r²SCAN run on BiBa2ScO6 (Fm-3m), P4/mmm chemical order, 100% hetero-pairs finished: ΔE relative to the P4/mmm ordered structure (33% unlike pairs) = -60.01 meV atom⁻¹
r2SCAN+rVV10 run on Sn2SiC (R3m) finished: DOS near E_F (about ±0.2 eV) = 0.411 states/eV per atom, ⟨v_F⟩ = 7.288 10⁵ m/s
r²SCAN run on Ni5Pd4Fe2Mn (Pmm2) finished: net spin moment = 1.27 μB per atom
GGA-PBEsol run on Nb3TaSi3Ge (Pm), uniaxially strained by -1.2% along [001] finished: DOS near E_F (about ±0.2 eV) = 0.419 states/eV per atom, E(ε) − E(0) = 1.101 meV atom⁻¹, σ (uniaxial, tension positive) = -1.852 GPa
r²SCAN run on ordered Sn0.5Si0.5C (P63mc), strained +3% in shear between [1-100] and [0001] finished: directional harmonic mean hole mass ⟨1/m_h*⟩⁻¹ = 0.476 m_e, E(ε) − E(0) = 3.660 meV atom⁻¹, shear stress component = 2.958 GPa
optB88-vdW run on hafnium ditelluride (HfTe2) (P-3m1) finished: DOS near E_F (about ±0.2 eV) = 0.184 states/eV per atom, ⟨v_F⟩ = 3.739 10⁵ m/s
r²SCAN run on Al4CuNi3 (R-3m), biaxially strained by +2% in the (0001) plane finished: DOS near E_F (about ±0.2 eV) = 0.332 states/eV per atom
GGA-PBEsol run on PtSn4 (Ccce) finished: calculated E_g = 0.00 eV [measured: band gap = 0 eV (orthorhombic PtSn4 type, metallic, no gap)]
GGA-PBE run on PtNiAl3 (P3m1) finished: length of lattice vector a = 4.151 angstrom, lattice constant c = 5.075 angstrom, ρ = 7.340 g cm⁻³, average nearest-neighbour interatomic distance = 2.486 angstrom
PBE+U run on CrMnCuF6 (P-31c) finished: net spin moment = 0.89 μB per atom
GGA-PBEsol run on CsCl-type CdLa (Pm-3m) finished: elastic stiffness c44 = 36.50 GPa, ν_VRH = 0.336
r2SCANh run on strontium tellurite (SrTeO3) (P21/m), at the lattice parameters of BaTeO3 finished: calculated E_g = 3.49 eV